First-principles data

Compound  Space group  System  Method  Remark  Result  experimental value
LaRuZnB2  No. 119  -  vdW-DF  -  theoretical band gap 0.00 eV  -
Pd4InGaAl4  C2/m  -3% uniaxial strain along [001]  HISS  -  theoretical band gap 0.00 eV  -
TiVO3  No. 161  -  PET-OMat-S (machine-learned potential)  not the ground state  maximum phonon frequency at Γ (simulation cell) 680.3 cm⁻¹; energy relative to the composition-weighted average of V2O3 and Ti2O3 in their R-3c forms -81.75 meV per atom  -
ordered Sn0.3Si0.7  No. 119  (001) in-plane biaxial strain of -1.5%  LDA  -  DOS near EF (about ±0.2 eV) 0.179 states/eV per atom; strain energy Es 4.094 meV per atom; mean in-plane stress σ∥ (positive = tensile) -1.693 GPa  -
Sr2Ir3Au  R-3m  -  PET-OMat-S (machine-learned potential)  -  elastic stiffness constant C44 51.37 GPa; VRH Poisson's ratio 0.309; polycrystalline longitudinal elastic wave velocity vl 3.868 km/s; S-wave velocity of the polycrystalline material 2.032 km/s; θD from the mean sound velocity 249.2 K  -
ordered SrS0.5Te0.5  No. 129  -  PBEsol  without LO-TO splitting  top zone-centre optical mode 272 cm⁻¹  -
NbWB2  No. 26  -  LDA  -  ΔHf -0.64 eV/atom  -
ordered Zr0.75Ti0.25O2  No. 215  (001) in-plane biaxial strain of -0.8%  AM05  -  strain energy Es 2.053 meV per atom; mean in-plane stress σ∥ (positive = tensile) -3.507 GPa  -
Pb4MgS5  No. 166  -  HISS  -  theoretical lowest direct bandgap 1.238 eV  -
BaMg2Au2  No. 139  -  HSE06  -  theoretical band gap 0.00 eV  -
MgAg2SnS4  No. 111  -  r2SCAN  -  mh* (harmonic average over directions) 0.483 mₑ  -
YHfCu  No. 129  -  MACE-MPA-0 (machine-learned potential)  -  bulk elastic modulus 74 GPa  -
Cs2S  Fm-3m  -  RPA@r2SCAN  -  ΔHf -1.30 eV/atom  Cs2S (Pnma): formation enthalpy = -359.8 kJ/mol (single crystal, 298 K)
HfSn3S7Se  No. 156  -  LDA  -  average electron effective mass 0.51 mₑ  -
Sn2Zn3SSe4  R3m  -  PBEsol  doubtful: differences from other cells or methods may come from unequal k-meshes, smearings or other settings  min. optical phonon freq. at Γ (imag. as negative) 33.11 cm⁻¹  -
Yb2O2Se (ytterbium oxyselenide)  No. 164  -  PBEsol  -  length of lattice vector a 3.713 Å; density ρ 9.261 g cm⁻³; mean nearest-neighbor separation 2.355 Å  a = 3.754 Å (single crystal, 100 K, single-crystal X-ray diffraction)